First-principles data

Calculations on Cd2SSe (P-4m2, #115) with WC yield a calculated direct band gap of 0.647 eV.
Calculations on zirconium titanate (ZrTiO4) (P2/c, #13) with DFT (PBE) yield a formation enthalpy of -3.2 eV atom⁻¹. In experiments on ZrTiO4 (Pbcn), the formation enthalpy is -2024.1 kJ/mol (298 K).
Calculations on TaNbN2 (Pmm2, #25) with DFT-LDA yield a DOS within ~0.2 eV of E_F of 0.076 states/eV per atom, a G_VRH of 249.7 GPa, a Hill-averaged Young's modulus of 610.4 GPa, an isotropic Poisson ratio (VRH) of 0.223, an isotropic aggregate V_P of 7.658 km/s and a transverse sound velocity v_t of the polycrystalline aggregate of 4.574 km/s.
With MACE-MPA-0 (machine-learned potential), we obtain for CuO (P42/mmc) (on the lattice of AgO) a lowest zone-center optical phonon frequency (negative if imaginary) of 108.6 1/cm.
With PBE+D3, we obtain for Mg3Zn4O7 (R3m, #160) a calculated direct band gap of 1.071 eV.
With r2SCAN meta-GGA, we obtain for Na2CoRuO4 (C2/m, #12) a maximum local spin moment of 2.693 Bohr magnetons.
With r2SCAN meta-GGA, we obtain for molybdenum diphosphide (MoP2) (P63/mmc, #194) a DOS within ~0.4 eV of E_F of 0.716 states/eV per atom.
With TPSS, we obtain for Hf2Zr3Se10 (I4/mmm, #139) a calculated band gap of 0.0 eV.
Calculations on CdIn2 (Fm-3m, #225) (same cell size and shape as AuIn2) with BLYP+SOC yield a calculated band gap of 0.0 eV.
Calculations on K2CoTiO4 (Pmm2, #25) with DFT (PBEsol) yield a formation enthalpy of -1.8 eV atom⁻¹.
Calculations on tin nitride (Sn3N4) (I-43d, #220) (at a pressure of 20 GPa) with DFT (PBEsol) yield a cell volume per atom of 11 Å³/atom.
With DFT (PBE), we obtain for rutile tantalum dioxide (P42/mnm, #136) a DOS within ~0.2 eV of E_F of 0.405 states/eV per atom.
With DFT (PBEsol), we obtain for CHfSiO6 (P1) (+2% biaxial strain in the (100) plane) a calculated direct band gap of 4.638 eV.
With BLYP, we obtain for Mg4S2SeTe (P3m1, #156) (remark: doubtful: it includes the strain energy of another functional's geometry) a formation enthalpy of -1.4 eV atom⁻¹.
Calculations on In2GaAlO6 (P-6m2, #187) ((0001) biaxial strain, ε_∥ = -4.5%, ε_⊥ = 0) with HSE06@PBE yield a calculated band gap of 3.9 eV.
With r2SCAN meta-GGA, we obtain for SnHgSeTe (Pmm2, #25) a cell volume per atom of 29 Å³/atom.
Calculations on Pb2HfNbO6 (P4/mmm, #123) (+2.25% (100) biaxial strain) with r2SCAN meta-GGA (remark: doubtful) yield a DOS within ~0.2 eV of E_F of 0.352 states/eV per atom.
Calculations on Sn3GeO8 (Immm, #71) ((100) biaxial strain, ε_∥ = +1.5%, ε_⊥ = 0) with r2SCAN meta-GGA yield an electron effective mass of 0.21 m_e.
With r2SCAN meta-GGA, we obtain for Ge3Si3N8 (P31c, #159) (+1% (0001) biaxial strain) a calculated band gap of 3.9 eV.
With HSE06@PBE, we obtain for m-hafnium oxide ((001) biaxial strain, ε_∥ = -2.25%, ε_⊥ = 0) a calculated band gap of 5.9 eV. When unstrained HfO2 (monoclinic, P21/c) is measured, the band gap is 5.54 eV (single crystal, optical measurement quoted from earlier work).
With r2SCAN meta-GGA, we obtain for Ba2Sb2O5 (P21/c, #14) ((001) biaxial strain, ε_∥ = +2%, ε_⊥ = 0) a calculated direct band gap of 2.127 eV.
With PBE0@PBE, we obtain for Li2BaTa2O7 (I4/mmm, #139) (+1.5% axial strain in the [110] direction) a calculated band gap of 4.7 eV.
Calculations on Ni2InSb (Pmma, #51) with PET-OMat-S (machine-learned potential) yield a lowest zone-center optical phonon frequency (negative if imaginary) of 61.04 1/cm.
Calculations on SiO2 (Cmce) (+1% uniaxial strain along [010]) with DFT (PBEsol) yield an E_strain of 0.213 meV per atom and a longitudinal stress in uniaxial tension (+) or compression (−) of 0.442 GPa.
Calculations on Si3C2Ge (I-4m2, #119) (-1.6% axial strain in the [110] direction) with vdW-DF yield a calculated band gap of 0.0 eV.
With r2SCAN meta-GGA, we obtain for CsGeI2Br (Pmmm) (+2% biaxial strain in the (001) plane) a lowest zone-center optical phonon frequency (negative if imaginary) of -133.3 1/cm.
With DFT (PBEsol), we obtain for β-GaAlO3 a formation enthalpy of -2.5 eV atom⁻¹.
Calculations on D022-TiGa3 (I4/mmm, #139) (-3% axial strain in the [110] direction) with PW91 yield a calculated band gap of 0.0 eV. Experiment gives unstrained TiGa3 (tetragonal, I4/mmm) a band gap of 0 eV (a metal, no gap).
With PET-OMat-S (machine-learned potential), we obtain for Na2TaNbN4 (C2/m) (remark: without LO-TO splitting) a highest optical phonon frequency at Γ of 665 1/cm.
Calculations on Sc2InGaN4 (P21/m, #11) with DFT (PBEsol) yield a minimum first-shell coordination distance d_min of In of 2.276 Å and a maximum distance from In to its first-shell neighbors of 2.320 Å.
With SevenNet-l3i5+D3(BJ) (machine-learned potential), we obtain for lead scandium tantalate (Pb2ScTaO6) (Amm2, #38) a bulk modulus B of 114 GPa.
With DFT (PBE), we obtain for HfWO4 (Pmn21, #31) a formation enthalpy of -2.5 eV atom⁻¹.